Simulation summary

At the DFT (PBE) level, the tin tungsten oxide SnWO5 [Pmn2_1] shows a lattice parameter along the a axis of 3.817 Å, a cell parameter along the b axis of 3.893 Å, a c of 13.66 Å, a crystal density of 6.259 g/cm³, a nearest-neighbor distance averaged over all atoms of 1.900 Å and a shortest Sn–neighbor distance in the first coordination shell of 1.955 Å.
At the DFT (PBEsol) level, the cobalt hafnium zirconium silicide Co4HfZrSi4 [Cmmm] shows a lattice parameter along the a axis of 5.228 Å, a cell parameter along the b axis of 9.558 Å, a c of 5.227 Å, a crystal density of 7.856 g/cm³ and a nearest-neighbor distance averaged over all atoms of 2.346 Å.
At the DFT (PBEsol) level, the strontium manganese oxide SrMnO3 [C222_1] ((001) biaxial strain, ε = +1.5%) (remark: not the ground state) shows a lattice parameter along the a axis of 5.518 Å, a cell parameter along the b axis of 9.516 Å, a c of 9.004 Å, a crystal density of 5.354 g/cm³, a nearest-neighbor distance averaged over all atoms of 1.999 Å and a shortest O–neighbor distance in the first coordination shell of 1.854 Å. Experiment gives SrMnO3 (4-layer polytype, C2221) a = 5.444, b = 9.421, c = 9.063 Å (powder, 100 K, combined neutron and synchrotron X-ray Rietveld refinement, on the paper's own axes).
According to DFT (PBE), the Ag-In-Sn compound Ag2InSn [P-6m2] (ε_[0001] = -1.5%, uniaxial) has a lattice parameter along the a axis of 3.342 Å, a c of 9.159 Å, a crystal density of 8.421 g/cm³, a nearest-neighbor distance averaged over all atoms of 2.974 Å, a shortest Ag–neighbor distance in the first coordination shell of 2.954 Å and a longest Ag–X distance (X = first-shell neighbor) of 3.342 Å.